| Compound | Symmetry | Functional | Result | observed |
|---|---|---|---|---|
| monoclinic samarium orthophosphate | - | B3LYP | lattice constant a 6.425 Å; length of lattice vector b 6.963 Å; unit-cell parameter c 8.111 Å; lattice parameter β 125.87 ° | b = 6.89 Å (powder X-ray diffraction, on the paper's own axes) |
| skutterudite EuRu4Sb12 | - | r2SCAN+D4 | lattice constant a 9.308 Å | a = 9.282 Å (filled skutterudite) |
| monoclinic lithium metaborate | - | PBE | lattice constant a 5.697 Å; length of lattice vector b 4.392 Å; unit-cell parameter c 6.705 Å; lattice parameter β 109.65 ° | a = 5.853, b = 4.346 Å (monoclinic, infinite BO2 chains, single crystal, P2_1/c setting, single-crystal XRD, on the paper's own axes) |
| BaLa2In2Se7 | Pbam | r2SCAN+rVV10 | lattice constant a 12.138 Å; length of lattice vector b 12.955 Å; unit-cell parameter c 4.207 Å | - |
| orthorhombic CoB (cobalt monoboride) | Pnma, no. 62 | optB86b-vdW | lattice constant a 5.141 Å; length of lattice vector b 3.060 Å; unit-cell parameter c 3.901 Å | a = 5.25, b = 3.042, c = 3.956 Å (powder X-ray diffraction, on the paper's own axes) |
| vulcanite copper(II) telluride | Pmmn, no. 59 | revTPSS | lattice constant a 3.168 Å; length of lattice vector b 3.937 Å; unit-cell parameter c 7.137 Å | a = 3.15 Å (powder X-ray diffraction, on the paper's own axes) |
| Zr2Co | I4/mcm | PBE | lattice constant a 6.329 Å; unit-cell parameter c 5.526 Å | a = 6.364, c = 5.518 Å (diffraction) |
| triclinic K2Mo2O7 (potassium dimolybdate) | P-1, no. 2 | r2SCAN0 | lattice constant a 6.950 Å; length of lattice vector b 7.206 Å; unit-cell parameter c 7.534 Å; lattice angle α 82.15 °; lattice parameter β 68.39 °; unit cell angle ∠(a, b) 85.81 ° | - |
| nickelphosphide (trinickel phosphide) | - | r²SCAN | lattice constant a 8.867 Å; unit-cell parameter c 4.328 Å | a = 8.95, c = 4.39 Å (Ni3P type) |
| Ba2SmInSe5 | Cmc21 | PBEsol | lattice constant a 4.272 Å; length of lattice vector b 18.729 Å; unit-cell parameter c 13.154 Å | a = 4.287, b = 18.805, c = 13.25 Å (153 K, diffraction, on the paper's own axes) |
| calciotantite (CaTa4O11) | - | optB88-vdW | lattice constant a 6.252 Å; unit-cell parameter c 12.353 Å | a = 6.217, c = 12.271 Å (X-ray diffraction) |
| NbI5 | P-1 | HSE06+D3 | lattice constant a 6.859 Å; length of lattice vector b 7.452 Å; unit-cell parameter c 10.124 Å; lattice angle α 108.80 °; lattice parameter β 90.95 °; unit cell angle ∠(a, b) 116.22 ° | a = 7.591, b = 10.322, c = 6.977 Å (X-ray diffraction, on the paper's own axes) |